{"compound": "Te", "space_group": "#221", "method": "GGA-PBEsol", "incompressibility [GPa]": 59, "expt.": "Te (trigonal chain structure, P3121): bulk modulus 19.4 GPa (high-pressure x-ray diffraction)"}
{"compound": "Ag1 Al1 Li2 N2", "space_group": "#31", "system": "neutral Ag vacancy (V_Ag), supercell size: 24 atoms", "method": "GGA-PBE", "theoretical largest gap near EF [eV]": 0.451, "theoretical electronic gap between occupied and empty levels [eV]": 0.000}
{"compound": "Ni2 Sc2 Sn1", "space_group": "#127", "method": "GGA-PBEsol", "enthalpy of formation [eV/atom]": -0.65}
{"compound": "Al2 In1 P3", "space_group": "#44", "method": "r2SCAN meta-GGA", "theoretical E_gap [eV]": 1.85}
{"compound": "Co1 Re1 Si2(001) slab", "space_group": "#4", "system": "14.0 Å thick film", "method": "GGA-PBE", "remark": "doubtful: it includes the strain energy of another functional's geometry", "γ_surf [J/m²]": 2.37}
{"compound": "Be3 Cu1 O4", "space_group": "#38", "system": "N replacing O (N_O) (next to 4 Be), 1 out of 16", "method": "GGA-PBE", "length of lattice vector a [Å]": 2.771, "unit-cell parameter b [Å]": 6.671, "c-axis lattice parameter [Å]": 7.339, "average of the 4 shortest interatomic distances from the doping site [Å]": 1.680, "relative change in volume per atom [%]": 0.205}
{"compound": "SnPbSe2", "space_group": "P4/mmm", "method": "GGA-PBEsol", "remark": "doubtful: the cell and its end members may not have kept one structure", "energy relative to the composition-weighted average of PbSe and SnSe in their Fm-3m forms [meV atom⁻¹]": 7.325}
{"compound": "wurtzite HgTe(10-10) slab", "system": "4.0 Å thick film", "method": "r2SCAN meta-GGA", "CBM depth below vacuum [eV]": 4.06, "expt.": "HgTe (F-43m): electron affinity 5.5 eV"}